Simulation summary

compound; symmetry; system; functional; remark; result; lab value
Pt4SSe4Te3; Pm; -; LDA; doubtful; density of states within about 0.4 eV of the Fermi level 0.309 states/eV per atom; -
HfSSe; -; sheet, uniaxial ε = +0.8% along the shortest lattice translation; SCAN; -; ionization energy 6.05 eV; -
InAlPAs; R3m; -; PBE; -; calculated smallest direct gap 1.264 eV; -
Ca2Sc2CAs2; P-6m2; +3.6% [0001] uniaxial strain; PET-MAD-S 1.6 (machine-learned potential); -; lowest optical phonon at the zone centre (negative if imaginary) 68.45 cm⁻¹; -
WO2F2; Pmc21; +2% biaxial strain in the (100) plane; LDA; -; volume 18.8 Å³/atom; -
Si2CGe; R3m; -; PBE; -; "lattice constant a 3.558 Å; lattice constant c 17.77 Å; density 3.602 g/cm³; mean distance to the nearest neighbour 2.059 Å; shortest distance from C to its first shell of neighbours 1.910 Å; longest distance from C to its first shell of neighbours 2.148 Å"; -
Al3N2P; P3m1; -; PET-OMat-S (machine-learned potential); without LO-TO splitting; highest zone-center phonon frequency 693 cm-1; -
GeSiO4; P2_1; -1.6% equibiaxial strain in (001); PBEsol; -; "longest distance from Ge to its first shell of neighbours 1.755 Å; strain normal to the (001) plane 0.164 %"; -
WMoSeS2Te; -; sheet; HSE06@PBE; doubtful; electron affinity 4.13 eV; -
half-Heusler MgNiBi; F-43m; at 2 GPa; CHGNet 0.3.0 (machine-learned potential); without LO-TO splitting; highest zone-center phonon frequency 160 cm-1; -
strontium hafnium tin oxide Sr2HfSnO6; C2/m; -; MACE-MPA-0 (machine-learned potential); -; "shear modulus (Hill average) 80.95 GPa; Young's modulus (Hill average) 205.8 GPa; Poisson's ratio (Hill average) 0.271; longitudinal speed of sound in a polycrystal 6.133 km/s; transverse speed of sound in a polycrystal 3.437 km/s; elastic Debye temperature 475.1 K"; -
cadmium mercury sulfide Cd3HgS4; P3m1; -1% [11-20] uniaxial strain; r2SCAN; -; mean electron effective mass 0.11 m_e; -
WMoS2Te2; P-6m2; -; r2SCAN; doubtful: it includes the strain energy of another functional's geometry; formation energy -0.49 eV/atom; -
manganese molybdenum nitride MnMoN2; P-6m2; at a pressure of 6 GPa; PBEsol; -; volume 8.9 Å³/atom; -
CdZnS2; P3m1; +1.2% biaxial strain in the (0001) plane; PBEsol; -; "energy relative to the unstrained cell 2.140 meV/atom; mean in-plane stress, positive in tension 1.253 GPa"; -
platinum palladium silicide PtPdSi2; P2_1/m; -1% equibiaxial strain in (010); PET-OMat-S (machine-learned potential); -; "energy relative to the unstrained cell 1.896 meV/atom; mean in-plane stress, positive in tension -2.018 GPa"; -
SrScGeH; P-6m2; -; PBEsol; -; volume 20.3 Å³/atom; -
magnesium platinum titanium oxide MgPtTiO4; Imma; -; MACE-MPA-0 (machine-learned potential); -; "shear modulus (Hill average) 27.45 GPa; Young's modulus (Hill average) 75.48 GPa; Poisson's ratio (Hill average) 0.375; longitudinal speed of sound in a polycrystal 4.598 km/s; transverse speed of sound in a polycrystal 2.058 km/s; elastic Debye temperature 300.9 K"; -
cobalt chromium chloride CoCrCl6; -; sheet; PBEsol+U; -; largest spin moment on one atom 2.800 μB; -
intermetallic LiMg14Hf; Amm2; -; PBE; -; density of states within about 0.4 eV of the Fermi level 0.492 states/eV per atom; -
tin selenide SnSe; -; sheet, biaxially strained in plane by +1.2%; PBEsol; -; electron affinity 3.58 eV; -
GeS; -; sheet, constrained to the SnS lattice; HSE06@PBE; -; electron affinity 3.40 eV; -
strontium lead zirconium oxide SrPb2Zr3O9; Amm2; -; PBEsol; -; mean electron effective mass 0.68 m_e; -
AlBN2; Amm2; -; rev-vdW-DF2; doubtful; hole mass (harmonic mean over directions) 1.058 m_e; -
silver calcium phosphide AgCaP; P-62m; -; r2SCAN; -; "density 4.966 g/cm³; mean distance to the nearest neighbour 2.758 Å; lattice constant a 7.034 Å; lattice constant c 4.190 Å; mean distance from the Ag site to its 12 nearest neighbours 3.036 Å"; a = 7.043, c = 4.161 Å (hexagonal ordered-Fe2P type, 300 K, powder XRD)
magnesium cadmium zinc selenide MgCdZn3Se5; R3m; constrained to the MgCdZn3S5 lattice; PBEsol; -; hole mass (harmonic mean over directions) 0.371 m_e; -
intermetallic NbTa5IrPt; Pmm2; +2% equibiaxial strain in (100); PET-MAD-S 1.6 (machine-learned potential); -; volume 17.4 Å³/atom; -
iron gold oxide Fe3Au3O8; R32; -1% equibiaxial strain in (0001); PBE; -; volume 12.3 Å³/atom; -
tin lead sulfide SnPb2S3; Immm; +3% equibiaxial strain in (001); HSE06; -; calculated band gap 0.16 eV; -
Ta2WCN2; Amm2; -; LDA; -; volume 11.0 Å³/atom; -
TiO2; P6222; -; PBE; doubtful; hole mass (harmonic mean over directions) 1.740 m_e; TiO2 (anatase, I41/amd): hole mass 0.8 m_e (298 K)
intermetallic Fe4PtNi5; P2/m; -1.5% equibiaxial strain in (100); PBE; -; net magnetic moment 1.41 μB/atom; -